MnTe3 (space group P21/m)
functional: rev-vdW-DF2
near-Fermi-level density of states (DOS, window half-width ≈ 0.2 eV): 0.554 states/eV per atom
spin polarization near the Fermi level: 16.42 %
highest spin moment of any atom: 2.622 μ_B

orthorhombic ordered Sr0.5Ca0.5PtAl3 (space group Amm2, orthorhombic)
functional: r²SCAN+rVV10
near-Fermi-level density of states (DOS, window half-width ≈ 0.2 eV): 0.393 states/eV per atom

hexagonal Mg2ZnAl (space group P63/mmc, hexagonal)
functional: HSE06 hybrid DFT
near-Fermi-level density of states (DOS, window half-width ≈ 0.2 eV): 0.263 states/eV per atom

TiRh2Al (space group Fm-3m), on the lattice of TiCo2Al
functional: rVV10
near-Fermi-level density of states (DOS, window half-width ≈ 0.2 eV): 0.733 states/eV per atom
mean Fermi velocity ⟨vF⟩: 2.953 10⁵ m/s

hexagonal Ti4CdC2As (space group P-6m2, hexagonal)
functional: r²SCAN+rVV10
near-Fermi-level density of states (DOS, window half-width ≈ 0.2 eV): 0.636 states/eV per atom

rocksalt TaC (space group Fm-3m, cubic), (001) in-plane biaxial strain of +0.8%
functional: rVV10
near-Fermi-level density of states (DOS, window half-width ≈ 0.2 eV): 0.324 states/eV per atom
mean Fermi velocity ⟨vF⟩: 9.384 10⁵ m/s
elastic strain energy: 3.262 meV atom⁻¹
average in-plane stress (tensile positive): 6.157 GPa

monoclinic MnFeCo3PtNi2 (space group P2/m, monoclinic), (001) in-plane biaxial strain of +1.2%
functional: r2SCAN meta-GGA
near-Fermi-level density of states (DOS, window half-width ≈ 0.2 eV): 0.636 states/eV per atom
spin polarization near the Fermi level: -54.50 %
highest spin moment of any atom: 3.447 μ_B

hexagonal LuV2 (space group P6/mmm, hexagonal), in the unit cell of UV2
functional: r2SCAN meta-GGA
near-Fermi-level density of states (DOS, window half-width ≈ 0.2 eV): 1.121 states/eV per atom
mean Fermi velocity ⟨vF⟩: 2.731 10⁵ m/s

Au2CuPbS4 (space group I-42m)
functional: rMS-RPBEl
near-Fermi-level density of states (DOS, window half-width ≈ 0.2 eV): 0.603 states/eV per atom

V3Al (space group Cmcm)
functional: HSEsol
near-Fermi-level density of states (DOS, window half-width ≈ 0.2 eV): 0.259 states/eV per atom
structural energy difference relative to the P63/mmc form: -112.1 meV atom⁻¹

Al5NAs2Sb2 (space group Cm), at 2 GPa
functional: TPSS
near-Fermi-level density of states (DOS, window half-width ≈ 0.2 eV): 0.087 states/eV per atom

rhombohedral ordered In0.5Ga0.5As0.25Sb0.75 (space group R-3m, rhombohedral), uniaxial strain ε = -2.25% along [0001]
functional: r²SCAN+SOC
remark: doubtful
near-Fermi-level density of states (DOS, window half-width ≈ 0.2 eV): 0.547 states/eV per atom

monoclinic Au3AgSn3 (space group Cm, monoclinic), (100) in-plane biaxial strain of -1%
functional: DFT (PBEsol)
near-Fermi-level density of states (DOS, window half-width ≈ 0.2 eV): 0.361 states/eV per atom
elastic strain energy: 1.245 meV atom⁻¹
average in-plane stress (tensile positive): -0.895 GPa

tetragonal Ta2Cr (space group I4/mmm, tetragonal), uniaxial strain ε = +0.5% along [110]
functional: HSEsol+SOC
near-Fermi-level density of states (DOS, window half-width ≈ 0.2 eV): 0.731 states/eV per atom
mean Fermi velocity ⟨vF⟩: 4.791 10⁵ m/s
elastic strain energy: 0.018 meV atom⁻¹
uniaxial normal stress (compression negative): 0.129 GPa

tetragonal AgCuSeO4 (space group I-4, tetragonal)
functional: r2SCAN meta-GGA
near-Fermi-level density of states (DOS, window half-width ≈ 0.2 eV): 0.335 states/eV per atom

cubic VPt3 (space group Pm-3m, cubic)
functional: v2-sregTM
near-Fermi-level density of states (DOS, window half-width ≈ 0.2 eV): 0.950 states/eV per atom
spin polarization near the Fermi level: 67.02 %
highest spin moment of any atom: 1.437 μ_B
measured: VPt3 (phase not stated): ordered moment 1 μB (for V, 1.7 K, atomically ordered)

NaCl-type ScSe, (111) in-plane biaxial strain of -4.5%
functional: WC
near-Fermi-level density of states (DOS, window half-width ≈ 0.2 eV): 0.540 states/eV per atom
mean Fermi velocity ⟨vF⟩: 6.598 10⁵ m/s
elastic strain energy: 27.29 meV atom⁻¹
average in-plane stress (tensile positive): -5.089 GPa

tetragonal PdPtSi2 (space group P4mm, tetragonal), uniaxial strain ε = -1% along [100]
functional: revTPSS
near-Fermi-level density of states (DOS, window half-width ≈ 0.2 eV): 0.207 states/eV per atom
mean Fermi velocity ⟨vF⟩: 6.930 10⁵ m/s

hexagonal MnAl2Si (space group P63/mmc, hexagonal)
functional: r2SCAN meta-GGA
near-Fermi-level density of states (DOS, window half-width ≈ 0.2 eV): 0.437 states/eV per atom

tetragonal Ag2CuSbTe4 (space group I-42m, tetragonal)
functional: WC
near-Fermi-level density of states (DOS, window half-width ≈ 0.2 eV): 0.444 states/eV per atom

Cu5Ge (space group C2/m)
functional: WC
near-Fermi-level density of states (DOS, window half-width ≈ 0.2 eV): 0.295 states/eV per atom

Sr2PtAl (space group R3m), +1.2% biaxial strain in the (0001) plane
functional: DFT-LDA
near-Fermi-level density of states (DOS, window half-width ≈ 0.2 eV): 0.823 states/eV per atom
mean Fermi velocity ⟨vF⟩: 4.188 10⁵ m/s

orthorhombic SrPdS2O (space group Cmcm, orthorhombic)
functional: AM05
near-Fermi-level density of states (DOS, window half-width ≈ 0.2 eV): 0.481 states/eV per atom

Nb5Ge (space group P-62m)
functional: OFR2
near-Fermi-level density of states (DOS, window half-width ≈ 0.2 eV): 0.911 states/eV per atom

VNi2Al (space group P4/mmm), +1% biaxial strain in the (001) plane
functional: r²SCAN+rVV10
near-Fermi-level density of states (DOS, window half-width ≈ 0.2 eV): 0.886 states/eV per atom
mean Fermi velocity ⟨vF⟩: 3.331 10⁵ m/s
elastic strain energy: 1.083 meV atom⁻¹
average in-plane stress (tensile positive): 1.668 GPa

L12 Fe3Ga, uniaxially strained by -2.25% along [111], zero transverse strain
functional: r²SCAN+rVV10
near-Fermi-level density of states (DOS, window half-width ≈ 0.2 eV): 0.372 states/eV per atom
mean Fermi velocity ⟨vF⟩: 3.562 10⁵ m/s
spin polarization near the Fermi level: -50.05 %
highest spin moment of any atom: 2.514 μ_B
elastic strain energy: 7.502 meV atom⁻¹
uniaxial normal stress (compression negative): -9.024 GPa
measured: unstrained Fe3Ga (Fm-3m): ordered moment 2.5 μB (for Fe)

hexagonal YRu2Cd3 (space group P6/mmm, hexagonal), at p = 15 GPa
functional: r²SCAN+D3(BJ)
near-Fermi-level density of states (DOS, window half-width ≈ 0.2 eV): 0.817 states/eV per atom

cubic Na2LiNiH6 (space group Fm-3m, cubic)
functional: LDA (VWN)
near-Fermi-level density of states (DOS, window half-width ≈ 0.2 eV): 0.253 states/eV per atom

rhombohedral GeSi6C3 (space group R3m, rhombohedral)
functional: GFN1-xTB (tight binding)
near-Fermi-level density of states (DOS, window half-width ≈ 0.2 eV): 0.206 states/eV per atom

Ge (space group Pm-3n)
functional: DFT (PBEsol)
remark: doubtful: the k-mesh, or the interpolation on it, may be too coarse
near-Fermi-level density of states (DOS, window half-width ≈ 0.2 eV): 0.474 states/eV per atom

rhombohedral Ta2Fe3Ni (space group R-3m, rhombohedral), moments aligned in the same direction
functional: DFT (PBEsol)
near-Fermi-level density of states (DOS, window half-width ≈ 0.2 eV): 0.927 states/eV per atom
spin polarization near the Fermi level: 14.50 %
highest spin moment of any atom: 1.182 μ_B

tetragonal NbCrPt6 (space group P4/mmm, tetragonal)
functional: r2SCAN meta-GGA
near-Fermi-level density of states (DOS, window half-width ≈ 0.2 eV): 0.690 states/eV per atom
spin polarization near the Fermi level: 44.85 %
highest spin moment of any atom: 3.554 μ_B